* rhombohedral YTi15O24 [R-3, No. 148]: r²SCAN+U volume 11.3 Å³ per atom
* triclinic SnVO2 [P-1, No. 2]: r²SCAN+U+rVV10 volume 15.3 Å³ per atom
* rhombohedral EuNi3N3 [R-3, No. 148]: r²SCAN+rVV10 volume 12.8 Å³ per atom
* monoclinic SrHfSnS5 [C2/m, No. 12]: r2SCAN volume 26.3 Å³ per atom
* Ba2Ti3V2O9 [Amm2]: r²SCAN+U volume 12.1 Å³ per atom
* monoclinic YPd3Bi3 [C2/m, No. 12]: r²SCAN+rVV10 volume 23.2 Å³ per atom
* Cs3Eu2Cl9 [P-3m1]: r²SCAN+rVV10 volume 32.5 Å³ per atom
* hexagonal MnNbP2O6 [P-6c2, No. 188]: r²SCAN+U+rVV10 volume 11.7 Å³ per atom
* orthorhombic NiPd2F6 [Pbca, No. 61]: r²SCAN+U volume 11.7 Å³ per atom
* cubic VMo2Cr [Fm-3m, No. 225]: r2SCAN volume 13.9 Å³ per atom
* TiTaF7 [Cm]: r²SCAN+U+rVV10 volume 14.0 Å³ per atom
* μ-Ta6Co7: r2SCAN volume 13.7 Å³ per atom
* monoclinic Y4Co5Ru [C2, No. 5]: r2SCAN volume 18.3 Å³ per atom
* monoclinic ordered Cs0.5Rb0.5Sc3In3NO2F20 [Pm, No. 6]: r2SCAN volume 13.8 Å³ per atom
* Zn3TeSe2 [P3m1]: r²SCAN+rVV10 volume 24.3 Å³ per atom
* trigonal KSr2Ti2OsO9 [P-3m1, No. 164]: r²SCAN+U volume 12.0 Å³ per atom
* triclinic MnRhO2(SeO3) [P-1, No. 2]: r²SCAN+U+rVV10 volume 12.4 Å³ per atom
* rhombohedral Co3Si5 [R-3m, No. 166]: r2SCAN volume 11.9 Å³ per atom
* CsCl-type HfCo: r2SCAN volume 15.9 Å³ per atom; vs measured: volume = 15.84 Å³/atom (diffraction)
* trigonal Al2RuO6 [P321, No. 150]: r2SCAN volume 9.3 Å³ per atom
* cubic titanium monosilicide (TiSi) [P213, No. 198]: r2SCAN volume 15.2 Å³ per atom
* triclinic Mg2Ta2O5 [P-1, No. 2]: r2SCAN volume 11.2 Å³ per atom
* trigonal Y4TiSb5 [P-3m1, No. 164]: r²SCAN+rVV10 volume 28.3 Å³ per atom
* monoclinic MoGeBi [C2/m, No. 12], no spin: r²SCAN+rVV10 volume 21.2 Å³ per atom
* Pb3S [P4/nmm]: r²SCAN+rVV10 volume 28.5 Å³ per atom
* tetragonal LiBa2InO4 [I-4, No. 82]: r²SCANh volume 16.7 Å³ per atom
* monoclinic Bi3InTe6 [P2/m, No. 10]: r²SCAN+rVV10 volume 35.3 Å³ per atom
* tetragonal PtTh3H4O4 [P4/mmm, No. 123]: r2SCAN volume 12.2 Å³ per atom
* B-ditantalum pentoxide [C2/c, No. 15], no spin: r²SCAN+rVV10 volume 11.8 Å³ per atom; vs measured: Ta2O5 (Pmmm): volume = 12.73 Å³/atom (diffraction)
* GeSi2H [P-1]: r2SCAN volume 18.2 Å³ per atom
* Hf5Fe2Cu [P4mm]: r2SCAN volume 17.4 Å³ per atom
* CrWN2 [Amm2]: r2SCAN volume 10.2 Å³ per atom